Simulation summary

Compound & Space group & System & Functional & Remark & Result & lab value \\
\hline
ordered W$_{0.5}$Mo$_{0.5}$O$_{3}$ & No. 4 & (001) in-plane biaxial strain of +1.6% & r2SCAN & - & computed smallest valence-to-conduction band gap at the same k-point 1.639 eV & - \\
CSi$_{3}$ & No. 156 & - & PW91 & - & N(E) within ~0.2 eV of E$_{F}$ 0.152 states/eV per atom & - \\
HfSnO$_{4}$ & No. 113 & - & r2SCANh & - & computed energy gap 4.22 eV & - \\
PtPdSi2 & Pmn21 & - & PBEsol & - & N(E) within ~0.2 eV of E$_{F}$ 0.238 states/eV per atom & - \\
ordered Ta$_{0.5}$Nb$_{0.5}$Se$_{1.25}$Te$_{0.75}$ & No. 156 & - & PBE+D3(BJ) & - & E$_{f}$ -0.64 eV per atom & - \\
selenium & No. 221 & - & PBE+D3(BJ) & - & N(E) within ~0.2 eV of E$_{F}$ 0.483 states/eV per atom; average electron speed at the Fermi level 16.11 10⁵ m/s; energy relative to the P3221 phase 101.1 meV per atom & - \\
hexagonal sodium bismuthide & No. 194 & - & PBEsol & - & volume per atom 30.7 Å^3/atom & - \\
HgAl$_{5}$ & No. 187 & - & r2SCAN+D4 & - & N(E) within ~0.2 eV of E$_{F}$ 0.388 states/eV per atom & - \\
titanium dioxide & No. 136 & in the SnO$_{2}$ lattice & r2SCAN & without LO-TO splitting & highest phonon wavenumber at q = 0 (without LO–TO splitting) 653 1/cm & unstrained TiO2 (P42/mnm): highest zone-centre phonon = 828 cm⁻¹ (300 K, polarised Raman) \\
GaTaC$_{2}$ & No. 156 & - & PET-OMAD-S (machine-learned potential) & - & bulk modulus B 160 GPa & - \\
indium monosulfide & No. 216 & - & PBE & doubtful: it includes the strain energy of another functional's geometry & E$_{f}$ -0.26 eV per atom & InS (Pnnm): formation enthalpy = -138.1 kJ/mol (298.15 K) \\
ZrNbN$_{2}$ & No. 25 & - & PBEsol & - & N(E) within ~0.2 eV of E$_{F}$ 0.523 states/eV per atom; average electron speed at the Fermi level 3.359 10⁵ m/s & - \\